First-principles data

At the PBEsol level, Co2TaTiSi2 (space group Pmn2_1) (+0.5% uniaxial strain along [001]) shows a near-Fermi-level density of states (DOS, window half-width ≈ 0.4 eV) of 0.645 states/eV per atom, a strain energy per atom of 0.281 meV per atom and a uniaxial stress (tension positive) of 1.429 GPa.
According to r²SCAN+rVV10, Hf2W2S3Te5 (space group Pm) has a near-Fermi-level density of states (DOS, window half-width ≈ 0.4 eV) of 0.513 states/eV per atom.
According to PBEsol, Ti2GeSi3 (space group C222) (+3.6% shear strain between [010] and [001]) has a near-Fermi-level density of states (DOS, window half-width ≈ 0.4 eV) of 0.362 states/eV per atom, a strain energy per atom of 4.659 meV per atom and a τ_shear of 2.854 GPa.
According to PBE+D3(BJ), ReW3S8 (space group Pmm2) (-1.2% uniaxial strain along [001]) has a near-Fermi-level density of states (DOS, window half-width ≈ 0.4 eV) of 0.228 states/eV per atom, a strain energy per atom of 1.586 meV per atom and a uniaxial stress (tension positive) of -2.478 GPa.
According to r2SCAN, Ti2TaBa3O9 (space group P4/mmm) (+1% biaxial strain in the (001) plane) has a near-Fermi-level density of states (DOS, window half-width ≈ 0.4 eV) of 0.196 states/eV per atom, a strain energy per atom of 2.720 meV per atom and an average in-plane stress (tensile positive) of 3.542 GPa.
At the optB88-vdW level, HfTaNbC3 (space group P-3m1) (P-3m1 order with 0% unlike pairs) shows a near-Fermi-level density of states (DOS, window half-width ≈ 0.4 eV) of 0.286 states/eV per atom.
At the PBEsol level, V3Ti2HfN6 (space group C2/m) (+1% uniaxial strain along [001]) shows a near-Fermi-level density of states (DOS, window half-width ≈ 0.4 eV) of 0.552 states/eV per atom, a strain energy per atom of 1.422 meV per atom and a uniaxial stress (tension positive) of 5.001 GPa.
According to r2SCAN, Pd8GeSi3 (space group Pm) has a near-Fermi-level density of states (DOS, window half-width ≈ 0.4 eV) of 0.192 states/eV per atom.
According to LDA, Ti2B (space group Fd-3m) (on the lattice of Ti2C) has a near-Fermi-level density of states (DOS, window half-width ≈ 0.4 eV) of 0.882 states/eV per atom.
At the PBE+D3(BJ) level, SnZrS3Te (space group P3m1) (-0.5% biaxial strain in the (0001) plane) shows a near-Fermi-level density of states (DOS, window half-width ≈ 0.4 eV) of 0.248 states/eV per atom, a strain energy per atom of 0.546 meV per atom and an average in-plane stress (tensile positive) of -0.517 GPa.
At the PBE level, V2NbTaN4 (space group Pm) (+1.5% uniaxial strain along [100], other dimensions held) shows a near-Fermi-level density of states (DOS, window half-width ≈ 0.4 eV) of 0.172 states/eV per atom, a strain energy per atom of 4.162 meV per atom and a uniaxial stress (tension positive) of 9.194 GPa.
According to PBE+D3, InB5N4P2 (space group Cm) has a near-Fermi-level density of states (DOS, window half-width ≈ 0.4 eV) of 0.079 states/eV per atom.
At the PBEsol level, VHfN2 (space group P4/mmm) (spins alternating (001) planes) shows a near-Fermi-level density of states (DOS, window half-width ≈ 0.4 eV) of 0.686 states/eV per atom, a largest atomic spin magnetic moment of 0.920 Bohr magnetons and an energy relative to the ferromagnetically initialized configuration of -8.31 meV per V atom.
At the LAK level, Al2Mo3Ti3C4 (space group P3m1) (at 2.5 GPa) shows a near-Fermi-level density of states (DOS, window half-width ≈ 0.4 eV) of 0.394 states/eV per atom.
According to PBE, Co4Cu3 (space group P3m1) has a near-Fermi-level density of states (DOS, window half-width ≈ 0.4 eV) of 0.764 states/eV per atom, a spin polarization near the Fermi level of -52.22 % and a largest atomic spin magnetic moment of 1.599 Bohr magnetons.
At the WC level, TaTiSi4 (space group P2_1/m) (+1% biaxial strain in the (001) plane) shows a near-Fermi-level density of states (DOS, window half-width ≈ 0.4 eV) of 0.407 states/eV per atom.
According to r2SCAN, Ge3Sb2Se3Te3 (space group C2/m) has a near-Fermi-level density of states (DOS, window half-width ≈ 0.4 eV) of 0.211 states/eV per atom.
At the optB86b-vdW level, SrBa3Si8 (space group Cmmm) (+1.6% biaxial strain in the (001) plane) shows a near-Fermi-level density of states (DOS, window half-width ≈ 0.4 eV) of 0.500 states/eV per atom.
According to RPBE, VWO4 (space group Pnc2) has a near-Fermi-level density of states (DOS, window half-width ≈ 0.4 eV) of 0.485 states/eV per atom, a spin polarization near the Fermi level of 54.54 % and a largest atomic spin magnetic moment of 2.050 Bohr magnetons.
According to PBEsol, Ni3Co2Si10 (space group R-3m) (-0.8% biaxial strain in the (0001) plane) has a near-Fermi-level density of states (DOS, window half-width ≈ 0.4 eV) of 0.211 states/eV per atom, a strain energy per atom of 1.799 meV per atom and an average in-plane stress (tensile positive) of -2.928 GPa.
According to TPSS, GeSi11C2 (space group R3m) (+2.4% biaxial strain in the (0001) plane, other dimensions held) has a near-Fermi-level density of states (DOS, window half-width ≈ 0.4 eV) of 0.085 states/eV per atom.
According to WC, Nb6CN2 (space group P-31m) (P-31m order with 33% unlike pairs) has a near-Fermi-level density of states (DOS, window half-width ≈ 0.4 eV) of 0.378 states/eV per atom.
Experiment gives unstrained V3O5 (P2/c) an ordered moment of 0.67 μB (for V, 1.5 K, neutron powder diffraction). At the LDA level, high-temperature trivanadium pentoxide (space group C2/c) (-3% biaxial strain in the (001) plane) shows a near-Fermi-level density of states (DOS, window half-width ≈ 0.4 eV) of 0.734 states/eV per atom, a spin polarization near the Fermi level of 48.86 % and a largest atomic spin magnetic moment of 1.282 Bohr magnetons.
According to r2SCAN, MoReS4 (space group Pmma) (+3% uniaxial strain along [010]) (remark: doubtful) has a near-Fermi-level density of states (DOS, window half-width ≈ 0.4 eV) of 0.434 states/eV per atom.